Computed values

[r2SCAN] TmHF₂ (P-3m1) (remark: 4f levels left out): calculated E_gap = 4.40 eV
[r2SCAN+rVV10, with independent particles] Th3Sn2S3 (I4/mmm): thin-film extinction coefficient (k) at λ = 193 nm = 2.00, n (film, λ = 193 nm) = 1.96, film thickness required to reach an optical density of 3 at 193 nm = 53 nm
[r2SCAN+rVV10, from the optical spectrum] NbTa₃N₆ (P6₃/mcm): Drude plasma frequency = 1.84 eV
[HSE06] CdCu₂BS₃Br (Pmn2₁): frequency of the highest optical mode at Γ calculated with the HSE06 hybrid functional, neglecting LO–TO splitting = 840 1/cm, HSE06 IIR of the most intense line = 1032 km/mol per formula unit, ΣI_IR/V (all modes, HSE06) = 16.23 km/mol per Å³, strongest IR line intensity normalized to the sum of all IR intensities, calculated with HSE06 = 41 %
[r2SCAN] InNb₆Sb (Pm-3): volume = 18.6 Å³/atom
[DD-r2SCANH with spin-orbit coupling] MoVKO₆ (Cc): excess of the smallest direct bandgap over the fundamental bandgap at the DD-r2SCANH level = 0.05 eV
[r2SCAN] Cu₃PSe₃S (Cm): crystallographic density Dx = 5.21 g cm⁻³, energy relative to competing phases = 11 meV per atom, cohesive energy Ec = 3.44 eV per atom
[r2SCAN] Si₂Te₃ (R3), temperature: 300: Γ_4ph/Γ_total of heat-carrying phonons at 300 K (r2SCAN, BTE) = 38.3 %, κ-weighted median phonon MFP (r2SCAN, BTE, 300 K) = 29.6 nm
[r2SCAN] Cu₂AgLaCa₂O₆ (P4/mmm): magnetic moment = 0.00 μB/atom
[r2SCANh, of the electrons alone, at long wavelengths] Ba2LaAgTi4O12 (Amm2): birefringence Δn = 0.082, index of refraction (n) = 2.326
[r2SCAN] TiNaS₂ (P6₃/mmc) (remark: the magnetic order is undecided): maximum local moment m_max = 0.76 μ_B, μ0M = 0.00 T, Fermi-level spin polarization magnitude = 0.00 %, energetic preference for ferromagnetism over the lowest-lying alternative ordering = -2 meV per magnetic atom
[isotropic Eliashberg theory in r2SCAN] Ru₃Ti₃AsP₂ (P3), spin-orbit: if heavy: superconducting transition temperature from isotropic Eliashberg theory = 24.6 K
[AMSET without the carriers' screening of phonons (r2SCAN's bands fitted to HSE06's, with spin-orbit coupling)] HfPbSe₃ (Pnma), temperature: 600, bands: hse06, carriers: electrons, doping: 19: n-type Seebeck coefficient S (10¹⁹ cm⁻³, 600 K, AMSET) = -483 uV/K, n-type PF_max at 600 K calculated with AMSET = 13.3 μW/(cm K²), AMSET-calculated best-axis power factor (PF) at 600 K, maximized over electron concentration = 29.7 μW/(cm K²), AMSET n-type PF_best/PF_worst at 600 K and the optimal doping for the best axis = 189.9, peak dimensionless figure of merit for electron carriers at 600 K with an assumed phonon thermal conductivity κph = 0.58
[r2SCAN] Ga₂CaP₂ (P2/m): B0 = 68 GPa
[an independent-particle absorption spectrum (r2SCAN, shifted to HSE06's gap)] GaIn₂AsSe₃ (P3m1): calculated absorption onset offset E_onset − Eg = 0.33 eV, 589 nm birefringence = 0.240, n(589 nm) = 3.34
[DD-RSH-CAM with spin-orbit coupling] tetragonal VLaO₄: calculated E_gap = 6.25 eV; vs experiment: VLaO4 (P21/c): optical gap = 3.4 eV (roughly, from a Tauc plot that assumes an indirect gap, at room temperature, by diffuse reflectance, on a polycrystal)
[r2SCAN+rVV10] SnCaSr₂BaSeS₄ (Cmc2₁): volume = 27.7 Å³/atom
[r2SCAN] Bi₄AlGaCs₄ (P2₁/m): volume = 46.2 Å³/atom
[r2SCAN] BaCaSn2Te2O12 (P21): r2SCAN-BTE κl ∥ a at 300 K = 4.02 W m⁻¹ K⁻¹, κph(300 K) parallel to b from the Peierls–Boltzmann equation at the r²SCAN level = 5.68 W m⁻¹ K⁻¹, c-axis κ_lat at 300 K from first-principles Boltzmann transport (r²SCAN) = 3.89 W m⁻¹ K⁻¹, κ-weighted median phonon MFP (r2SCAN, BTE, 300 K) = 41.1 nm, mean κ_lat at 300 K with no phonon–isotope scattering (r2SCAN phonon BTE) = 4.56 W m⁻¹ K⁻¹, Γ_4ph/Γ_total of heat-carrying phonons at 300 K (r2SCAN, BTE) = 3.6 %
[HSE06] ScNbO4 (I41md): volume = 11.8 Å³/atom
[r2SCAN+rVV10] Mg4Ni4GeSb3 (P-43m): width of the transparency window above the lowest plasmon = 0.00 eV, spectral width of the hyperbolic region = 0.00 eV, chroma = 24, L* = 65, a* = 21, CIELAB b* = 13
[r2SCAN] V₃Cu₂AgSr₂O₁₂ (I4₁/a): B0 = 96 GPa
[r2SCAN] pyrite-type SnO₂(201) surface (Pa-3): surface energy σ = 1.49 J/m²
[r2SCAN+rVV10] SnIn₂ZnAs₄(100) surface (I-4): surface energy σ = 0.89 J/m²